When Al6PAs5 (P3m1) is calculated with PBE0, the calculated lowest direct bandgap is 3.541 eV.

We ran DFT (LDA) on NiFe (R-3m) (remark: doubtful) and found that its average Fermi velocity is 3.175 10⁵ m/s.

When CoMgAl4O8 (F-43m) is calculated with DFT-PBEsol, the formation energy is -2.77 eV atom⁻¹.

When PbSi2C3 (Imm2) (+0.8% uniaxial deformation along [010]) is calculated with DFT-PBE, the mean atomic volume is 12.8 Å³/atom.

We ran DFT-PBE on SnCSi6 (R3m) and found that its cell parameter a is 7.521 Å, its lattice parameter c is 9.340 Å, its density ρ is 3.258 g/cm³, its average nearest-neighbor distance ⟨d_NN⟩ is 2.178 Å, its minimum first-shell distance around C is 2.023 Å and its distance from C to its farthest first-shell neighbor is 2.023 Å.

When MgZnO2 (R-3m) (biaxially strained by +1% in the (0001) plane) is calculated with GLLB-SC (remark: doubtful), the hole eff. mass (directional harmonic avg.) is 1.383 m₀.

We ran PET-OMat-S (machine-learned potential) on a sheet of GeSe (+3% biaxial strain in its plane) and found that its lowest zone-centre optic mode frequency (negative when imaginary) is 69.51 cm⁻¹.

We ran PBE+D3 on Ag3Sn (P-6m2) (P = 2.5 GPa) and found that its mean atomic volume is 18.8 Å³/atom. As measured, Ag3Sn (Pmmn) at ambient pressure has a volume of 18.49 Å³/atom (diffraction).

When Cr3Si-type Nb3Sb (-1% uniaxial deformation along [110]) is calculated with RPBE, the calculated energy band gap is 0.00 eV. In experiments on unstrained Nb3Sb (Pm-3n), the band gap is 0 eV (a metal, no gap).

We ran DFT (LDA) on BiMnS3 (C2/m) (+2.25% biaxial (010) strain at constant perpendicular cell length) and found that its calculated energy band gap is 0.36 eV.

We ran PET-MAD-S 1.6 (machine-learned potential) on chalcostibite-type CuSbSe2 (biaxially strained by +2.4% in the (010) plane) and found that its E_strained − E_unstrained is 5.391 meV atom⁻¹ and its avg. in-plane stress (+ = tension) is 1.436 GPa.

When Li4MoCrO8 (Amm2) (-0.8% uniaxial deformation along [010]) is calculated with MACE-MPA-0 (machine-learned potential), the mean atomic volume is 11.9 Å³/atom.

When hcp Ru is calculated with DFT-PBE, the D(E) averaged from about 0.2 eV below to about 0.2 eV above E_F is 0.841 states/eV per atom and the average Fermi velocity is 6.290 10⁵ m/s.

When Sc2LuAlO6 (P-6m2) (+1.5% uniaxial deformation along [0001]) is calculated with DFT-PBEsol, the mean atomic volume is 12.0 Å³/atom.

When CsLaBi2O7 (P4/mmm) is calculated with DFT-r2SCAN (remark: doubtful), the D(E) averaged from about 0.4 eV below to about 0.4 eV above E_F is 0.086 states/eV per atom.

We ran DFT-PBEsol on ZrVWC2 (R3m) (+2.4% biaxial strain in the (0001) plane) and found that its mean atomic volume is 12.4 Å³/atom.